| crystal | space group | case | observed | functional | remark | conduction band minimum below the vacuum level [eV] |
|---|---|---|---|---|---|---|
| CsCd4P3 | R-3m | (11-20) surface plane, slab thickness = 10.9 Å | - | DFT (PBEsol) | - | 3.93 |
| SrCaSTe | R3m | (11-20) surface plane, slab thickness = 6.6 Å | - | PBE0@PBE | - | 2.12 |
| Ge3Si | P3m1 | (11-20) surface plane, H-passivated thin film, t = 9.9 Å | - | DFT (PBE) | - | 3.42 |
| Ge-I | - | (111) surface plane, H-passivated thin film, t = 10.0 Å | - | r2SCAN meta-GGA | - | 4.05 |
| MoO3-II | P21/m | two-dimensional structure, layer count 1 | MoO3 (Pnma): electron affinity 6.4 eV | DFT (PBEsol) | - | 6.85 |
| beta-GaSe | - | two-dimensional structure, 3-layer-thick film | GaSe (phase not stated): electron affinity 3.35 eV | PBE+D3(BJ) | - | 4.02 |
| GaAl2Sb3 | P3m1 | (11-20) surface, 6.5 Å film | - | HSE06 hybrid DFT | - | 4.74 |
| NaAsF6 | Fm-3m | (001) surface plane, slab thickness = 4.0 Å | - | DFT (PBEsol) | - | 4.01 |
| YNbO4 | P2/c | (001) surface plane, slab thickness = 5.3 Å | - | DFT (PBE) | - | 3.22 |
| 1T-SnSe2 | P-3m1 | two-dimensional structure, 5-layer-thick film | SnSe2 (P-3m1): electron affinity 5.18 eV (n-type) | r2SCAN+rVV10 | - | 5.37 |
| WS2 | P63/mmc | two-dimensional structure, 2-layer-thick film | WS2 (R3m): electron affinity 3.62 eV (film, 1 layer, inverse photoemission with UPS) | DFT-LDA | - | 4.16 |
| hexagonal GaTe | P63/mmc | two-dimensional structure, layer count 1 | - | rev-vdW-DF2 | - | 4.05 |
| HfSnS4 | Imma | (110) surface plane, slab thickness = 10.3 Å | - | DFT (PBE) | - | 5.08 |
| Na2BiSbO4 | C2 | (100) surface plane, slab thickness = 11.8 Å | - | DFT (PBE) | - | 3.89 |
| InGaSb2 | P3m1 | (11-20) surface, 4.5 Å film | - | DFT (PBEsol) | - | 3.82 |
| Sc2O3 | R-3 | (11-20) surface plane, slab thickness = 5.4 Å | - | DFT (PBE) | - | 1.98 |
| InGaAlAs3 | Cm | (010) surface plane, slab thickness = 4.1 Å | - | revPBE | - | 3.35 |
| ZrSnS4 | P2/m | sheet, 1 layer | - | rev-vdW-DF2 | - | 6.49 |
| CdSn5O6 | Pmm2 | sheet, 1 layer | - | DFT-LDA | doubtful | 3.20 |
| MgZnO2 | P3m1 | (11-20) surface plane, slab thickness = 4.9 Å | - | DFT (PBEsol) | - | 3.63 |
| MgBr2 | - | sheet | - | DFT (PBEsol) | - | 2.51 |
| MgCdSe2 | I-42d | (110) surface plane, slab thickness = 4.2 Å | - | DFT (PBEsol) | - | 3.66 |
| MgScGaO4 | R3m | (11-20) surface plane, slab thickness = 8.2 Å | - | DFT (PBEsol) | - | 2.67 |
| ScAlO3 | C2/m | (001) surface plane, slab thickness = 12.8 Å | - | DFT (PBEsol) | - | 2.31 |